Calculated properties

Compound & Space group & Case & Theory & Remark & Atomic volume [Å^3/atom] & measured \\
\hline
triclinic C$_{2}$Cl$_{16}$Si$_{6}$ & #2 & - & rVV10 & - & 24.1 & - \\
Pb3ZrTi2O9 & Cmmm & at 6 GPa & vdW-DF3-opt1 & - & 12.5 & - \\
monoclinic InGeBi & #8 & - & HSE06 hybrid DFT & - & 26.3 & - \\
hexagonal beryllium nitride & - & (0001)-plane biaxial strain: -1.5% & rMS-RPBEl & - & 6.8 & unstrained Be3N2 (Ia-3): volume 6.75 Å³/atom (diffraction) \\
monoclinic Sc$_{2}$CuC$_{2}$ & #12 & [001] axis strained uniaxially by -2% & PET-OMat-S (machine-learned potential) & doubtful: it relaxed to a cell whose proportions differ from the given one's by over 8% & 13.4 & - \\
tetragonal Sr$_{2}$CaRuO$_{6}$ & #87 & - & HSE12s & - & 13.3 & - \\
Yb4Bi2O & I4/mmm & - & r2SCAN meta-GGA & - & 24.8 & - \\
cadmium dolomite (Mg$_{0.5}$Cd$_{0.5}$CO$_{3}$) & - & [11-20] axis strained uniaxially by -1.5% & r2SCAN meta-GGA & - & 10.3 & unstrained Mg0.5Cd0.5CO3 (R-3): volume 10.30 Å³/atom (diffraction) \\
Sc5Ag4In & P4/mmm & - & MACE-MPA-0 (machine-learned potential) & - & 20.9 & - \\
rhombohedral LuWN$_{3}$ & #161 & - & HSE06 hybrid DFT & - & 12.1 & - \\
monoclinic cesium uranyl chloride (Cs$_{2}$UO$_{2}$Cl$_{4}$) & #12 & (010)-plane biaxial strain: +3% & r2SCAN+SOC & - & 30.8 & unstrained Cs2UO2Cl4 (C2/m): volume 29.24 Å³/atom (diffraction) \\
monoclinic Ag$_{2}$CdPbS$_{3}$Te & #8 & - & HISS & - & 27.1 & - \\